Calculated properties

DFT (r2SCAN) run on Au4SbTl2 [P-1, triclinic] finished: B_0 = 52 GPa
DFT (r2SCAN) run on LiO2Ru [C2/m, monoclinic] finished: B_0 = 131 GPa
DFT (r2SCAN) run on AgGaZn [P3m1, trigonal] finished: B_0 = 85 GPa
DFT (r2SCAN) run on AuCa2Pd3 [R-3m, rhombohedral] finished: B_0 = 103 GPa
DFT (r2SCAN) run on Ta3B2 [P4/mbm] finished: B_0 = 273 GPa
DFT (r2SCAN) run on Co2FeY2 [Immm, orthorhombic] finished: B_0 = 92 GPa
r2SCAN+rVV10 run on BiORa3 [Pm-3m, cubic] finished: B_0 = 37 GPa
DFT (r2SCAN) run on O4Pb2Sn [P4_2/mbc, tetragonal] finished: B_0 = 58 GPa [measured: O4Pb2Sn (orthorhombic ambient phase, Pbam): bulk modulus = 36 GPa (high-pressure powder X-ray diffraction)]
DFT (r2SCAN) run on BC4CuN4 [P-43m, cubic] finished: B_0 = 68 GPa
DFT (r2SCAN) run on ZrNbSn [I4/mmm] finished: B_0 = 131 GPa
DFT (r2SCAN) run on Ce2CO [I41/amd] finished: B_0 = 103 GPa
DFT (r2SCAN) run on Cu2HfTe3 [C2/m, monoclinic] finished: B_0 = 46 GPa
DFT (PBEsol) run on Cu5Sn2 [Cmcm, orthorhombic] finished: B_0 = 115 GPa
DFT (r2SCAN) run on Ni6GaAs [P4/mmm] finished: B_0 = 208 GPa
r2SCAN+rVV10 run on In2P2Ra [P6_3/mmc, hexagonal] finished: B_0 = 53 GPa
r2SCAN+U run on Fe9O24Ti7 [P1, triclinic] finished: B_0 = 189 GPa
DFT (r2SCAN) run on FNb4O5Tl [P4/mmm, tetragonal] finished: B_0 = 163 GPa
DFT (r2SCAN) run on O29V12 [C2/m, monoclinic] finished: B_0 = 80 GPa
DFT (r2SCAN) run on ullmannite-type BiIrSe finished: B_0 = 128 GPa
r2SCAN+U run on FeGaO3 [R-3, rhombohedral] finished: B_0 = 225 GPa [measured: FeGaO3 (R3c): bulk modulus = 223 GPa (powder, synchrotron X-ray diffraction in a diamond anvil cell)]
DFT (LDA) run on ordered ScIn0.75Al0.25 [P4/mmm, tetragonal] finished: B_0 = 83 GPa
DFT (r2SCAN) run on B4Mn2Mo [Immm, orthorhombic] finished: B_0 = 261 GPa
DFT (PBEsol) run on AsNd4Te3 [Cmmm, orthorhombic] finished: B_0 = 67 GPa
DFT (r2SCAN) run on B2Ir3Th [P6/mmm, hexagonal] finished: B_0 = 269 GPa